## Sr$_3$CaSe$_8$ [P2, #3], uniaxial ε_[001] = +2.4%, ε$_⊥$ = 0
LAK results
calculated minimum direct band gap: 1.216 eV

## Ba$_2$CaSeO$_6$ [Fm-3m, #225]
mTASK results
calculated minimum direct band gap: 4.148 eV

## Nb$_9$Fe$_2$Ru [C2/m, #12], under biaxial strain of +1% in the (001) plane
SevenNet-0 (machine-learned potential) results
V/N: 16.9 A^3/atom

## Ru$_3$Al$_2$Si [Cmmm, #65]
DFT-LDA results
calculated band gap: 0.00 eV

## Cd$_3$ZnO$_4$ [P-43m, #215], under biaxial strain of +0.5% in the (110) plane
WC results
V/N: 15.1 A^3/atom

## phi-AgIn2 [I4/mcm], -1% biaxial strain in the (001) plane
PET-MAD-S 1.6 (machine-learned potential) results
remark: without LO-TO splitting
highest phonon wavenumber at q = 0 (without LO–TO splitting): 163 1/cm

## Cu$_2$AlBSe$_4$ [I-4, #82], +3% strain applied along the [001] axis
DFT (PBEsol) results
remark: without LO-TO splitting
highest phonon wavenumber at q = 0 (without LO–TO splitting): 541 1/cm

## B27 TiSi, under biaxial strain of -1% in the (001) plane
DFT (PBEsol) results
resistivity ρ at 300 K: 18.9 μΩ·cm
expt.: unstrained TiSi (B27, Pnma): resistivity 61 μΩ cm

## Zr2PtSi2 [P4/mbm]
DFT (PBEsol) results
resistivity ρ at 300 K: 90.5 μΩ·cm

## Cu$_3$AsS$_4$ [P-43m, #215], +3% (111) biaxial strain, out-of-plane dimension fixed
HSE06 hybrid DFT results
remark: doubtful
calculated band gap: 0.36 eV
expt.: unstrained Cu3AsS4 (Pmn21): band gap 1.24 eV

## Ga$_3$AlPAs$_3$ [Amm2, #38]
WC results
calculated band gap: 0.77 eV

## HfTiSnO$_6$ [P312, #149]
DFT (PBEsol) results
V/N: 11.4 A^3/atom